We ran DFT (PBEsol) on Zr3GeP [P1, No. 1] (ordered, space group Cm, 38% unlike pairs) and found that its V/N is 19.5 A^3/atom.
When Au6In2Sn [C2/m, No. 12] is calculated with WC (remark: doubtful: it relaxed to a cell whose proportions differ from the given one's by over 8%), the V/N is 19.4 A^3/atom.
When Na3CrCl6 [P-31c, No. 163] is calculated with DFT (r2SCAN), the V/N is 24.1 A^3/atom.
When Mo3S4 [R-3, No. 148] (P = 9 GPa) is calculated with non-SCC DFTB+LJ (tight binding), the V/N is 18.5 A^3/atom. Experimentally, Mo3S4 (R-3) at ambient pressure has a volume of 18.99 Å³/atom (diffraction).
We ran DFT (r2SCAN) on Zr5Ni2Pd [P-4m2, No. 115] and found that its V/N is 18.3 A^3/atom.
When AlB3P4 [R3m] is calculated with DFT (r2SCAN), the V/N is 13.7 A^3/atom.
We ran r2SCAN+rVV10+SOC on AgC5N6H3 [P21/c] (-1.2% uniaxial strain along [001]) and found that its V/N is 10.2 A^3/atom. In experiments on unstrained AgC5N6H3 (P21/c), the volume is 10.72 Å³/atom (273 K, diffraction).
When NiTaF6 [P4/mmm] (P4/mmm order with 67% unlike pairs) is calculated with PBEsol+U (remark: doubtful), the V/N is 15.9 A^3/atom.
When La2YScO6 [P21/c, No. 14] (biaxially strained by +1.6% in the (001) plane) is calculated with DFT (r2SCAN), the V/N is 14.6 A^3/atom.
When Pd7Au2 [P-31m, No. 162] is calculated with SevenNet-l3i5 (machine-learned potential), the V/N is 16.0 A^3/atom.
When SrCuO6I [P-31c, No. 163] (biaxially strained by -3% in the (0001) plane) is calculated with DFT (r2SCAN), the V/N is 13.3 A^3/atom.
We ran PET-OMat-S (machine-learned potential) on Na2AgBi3ZrS8 [C2/m, No. 12] and found that its V/N is 24.8 A^3/atom.
When In3Sc2N5 [C2/m, No. 12] (under uniaxial strain of +3% in the [001] direction) is calculated with PET-OMAD-S (machine-learned potential), the V/N is 12.2 A^3/atom.
We ran DFT (PBEsol) on SnAg2SbBi2 [Cm, No. 8] and found that its V/N is 26.8 A^3/atom.
We ran SCAN+rVV10 on Mg2Sc6O [Fm-3m, No. 225] (biaxially strained by -4.5% in the (110) plane) and found that its V/N is 19.4 A^3/atom.
We ran DFT (PBEsol) on Tl5Br4I [C2/m, No. 12] (biaxially strained by +1.5% in the (001) plane) and found that its V/N is 36.6 A^3/atom.
When ScAuPb5 [P4/mmm, No. 123] is calculated with PET-OMAD-S (machine-learned potential), the V/N is 27.5 A^3/atom.
We ran SevenNet-0 (machine-learned potential) on SiGe3N4O2 [P1, No. 1] (biaxially strained by +4.5% in the (001) plane) and found that its V/N is 14.6 A^3/atom.
When B19 TiPd (under uniaxial strain of -0.5% in the [001] direction) is calculated with MACE-MPA-0 (machine-learned potential), the V/N is 15.6 A^3/atom. Experiment gives unstrained TiPd (Pm-3m) a volume of 16.08 Å³/atom (diffraction).
We ran DFT (PBEsol) on SnCd3S4 [Pm, No. 6] and found that its V/N is 25.5 A^3/atom.
When Nb6MnAl [Pm-3] is calculated with DFT (PBEsol), the V/N is 16.4 A^3/atom.
We ran SCAN on Mg3SiO [Pm-3m] and found that its V/N is 14.4 A^3/atom.
We ran SevenNet-0 (machine-learned potential) on L10 FeNi (P = 4 GPa) and found that its V/N is 11.0 A^3/atom. Measurements on FeNi (P4/mmm) at ambient pressure find a volume of 11.49 Å³/atom (diffraction).
When Pt2NiAl3 [P-4m2, No. 115] (P = 16 GPa) is calculated with DFT (r2SCAN), the V/N is 15.1 A^3/atom.
We ran SCAN+rVV10 on Hf2BiAs [R-3m, No. 166] and found that its V/N is 21.9 A^3/atom.
We ran MS-PBEl on ZrPd [P4/nmm, No. 129] and found that its V/N is 18.6 A^3/atom.
We ran SevenNet-l3i5 (machine-learned potential) on SrCuO2 [Cmmm, No. 65] and found that its V/N is 13.7 A^3/atom.
When Mg2CuGaSe4 [I-4] (at 6 GPa) is calculated with MACE-MPA-0+D3(BJ) (machine-learned potential), the V/N is 21.8 A^3/atom.
When tricopper phosphide [Pm-3m, No. 221] is calculated with WC, the V/N is 20.4 A^3/atom. When Cu3P (P63cm) is measured, the volume is 12.48 Å³/atom (diffraction).
We ran DFT (LDA) on CoPd [Pmma, No. 51] (biaxially strained by -1.5% in the (001) plane) and found that its V/N is 12.1 A^3/atom.
We ran rMS-RPBEl on YMnNi4 [F-43m, No. 216] and found that its V/N is 13.7 A^3/atom.
When In7N3Sb2As2 [P1] is calculated with DFT (r2SCAN), the V/N is 23.3 A^3/atom.